Calculated properties

When TiBiFe2O6 [R3] is calculated with CHGNet 0.3.0 (machine-learned potential), the shear modulus (VRH average) is 34.09 GPa, the VRH Young's modulus is 92.73 GPa, the elastic stiffness c11 is 187.1 GPa, the elastic stiffness c12 is 108.7 GPa, the elastic stiffness c13 is 78.51 GPa and the elastic stiffness c33 is 125.3 GPa.
When TiCo6Ge6 [P6/mmm] is calculated with DFT (PBE), the crystal density is 8.214 g/cc, the avg. NN distance r_NN is 2.447 Å, the a is 5.033 Å, the c is 7.714 Å and the mean distance d_avg of the 20 nearest atoms from the Ti site is 3.028 Å.
When aluminum orthotantalate [Cmc2_1] (+3% [001] uniaxial strain) is calculated with DFT (PBE), the V/N is 12.4 Å3/atom. In experiments on unstrained AlTaO4 (C2/m), the volume is 11.73 Å³/atom (diffraction).
When Ni9Pt2Co intermetallic [P4/mmm] is calculated with MACE-MPA-0 (machine-learned potential), the E_form is -0.04 eV atom⁻¹.
We ran PET-OMAD-S (machine-learned potential) on rhombohedral perovskite potassium metaniobate and found that its shear modulus (VRH average) is 43.76 GPa, its VRH Young's modulus is 117.3 GPa, its ν_VRH is 0.341, its polycrystalline P-wave velocity is 6.244 km/s, its transverse elastic wave velocity in the polycrystal is 3.069 km/s and its Debye temperature Θ_D from the average sound velocity is 437.9 K.
We ran MS2 on tin cadmium sulfide (SnCdS2) [P4/mmm] (remark: doubtful: it includes the strain energy of another functional's geometry) and found that its E_form is -0.46 eV atom⁻¹.
We ran DFT (PBEsol) on a 2D sheet of ordered Ge0.5Sn0.5S0.5Se1.5 (with the lattice vectors of TiSnSSe3) (remark: doubtful) and found that its E_vac − E_F is 5.47 eV.
We ran DFT-LDA on tin zirconium niobium sulfide (SnZrNb2S8) [P3m1] and found that its density of states N(E) averaged over approximately E_F ± 0.4 eV is 0.344 states/eV per atom.
We ran DFT (PBE) on tantalum monophosphide [P6_3/mmc] (external pressure of 7.5 GPa) (remark: without LO-TO splitting) and found that its top zone-centre optical mode is 436 cm⁻¹. Experiment gives TaP (I41md) at ambient pressure a highest zone-centre phonon of 411 cm⁻¹ (single crystal, Raman at room temperature).
When a 2D sheet of ordered Hf0.5Zr0.5Se2 (uniaxial ΔL/L_0 = +2.4% along the in-plane direction orthogonal to a shortest lattice vector) is calculated with GLLB-SC, the theoretical energy gap is 1.17 eV.
We ran SCAN on cubic CsPbBr3 [Pm-3m] (+2% biaxial strain in the (111) plane, other dimensions held) and found that its theoretical E_g (direct) is 2.001 eV.
When ordered In0.25Ga0.25Al0.5N [Pm] is calculated with DFT (PBEsol), the V/N is 11.9 Å3/atom.
We ran DFT (PBE) on GeSiC2 [P63mc] (on the lattice of TiSiC2) and found that its hole eff. mass (directional harmonic avg.) is 0.577 mₑ.
When W2Nb2Se7Te [Pm] is calculated with r²SCAN+D3(BJ), the V/N is 21.9 Å3/atom.
We ran DFT (PBEsol) on Gd2SiMoO8 [I-4] and found that its theoretical energy gap is 2.32 eV.
We ran r2SCAN meta-GGA on CoPd3Si4 [Pm] (remark: doubtful: it includes the strain energy of another functional's geometry) and found that its E_form is -0.48 eV atom⁻¹.
When ordered Mg0.75Zn0.25O [Pmmm] is calculated with WC, the theoretical E_g (direct) is 3.461 eV.
We ran DFT-LDA on InB2N3 [R-3c] (remark: doubtful: it includes the strain energy of another functional's geometry) and found that its E_form is -0.79 eV atom⁻¹.
When a 2D sheet of MoTe4Br (ΔL/L_0 = +2% along the in-plane direction orthogonal to a shortest lattice vector, other dimensions clamped) is calculated with DFT (PBEsol), the lowest optical phonon frequency at Γ (imaginary shown as negative) is 20.91 cm⁻¹.
We ran SCAN on Mg2AsI [R3m] (-3% [11-20] uniaxial strain) and found that its ΔE vs. the undeformed cell is 4.079 meV per atom and its uniaxial tensile stress (negative in compression) is -1.377 GPa.
We ran DFT (PBEsol) on A15 Mo3Ga [Pm-3n] (+1.2% equibiaxial strain in (110)) and found that its density of states N(E) averaged over approximately E_F ± 0.2 eV is 0.458 states/eV per atom, its ΔE vs. the undeformed cell is 5.409 meV per atom and its half-trace of the in-plane stress tensor (compression negative) is 5.099 GPa.
We ran mBJ on GaAl2F9 [P4/mmm] and found that its theoretical E_g (direct) is 9.541 eV.
When MoReS4 [P-6m2] is calculated with rVV10, the V/N is 18.5 Å3/atom.
When Mn6RuPd [P-6m2] (-0.75% biaxial strain in the (0001) plane) is calculated with DFT-LDA, the density of states N(E) averaged over approximately E_F ± 0.2 eV is 1.084 states/eV per atom.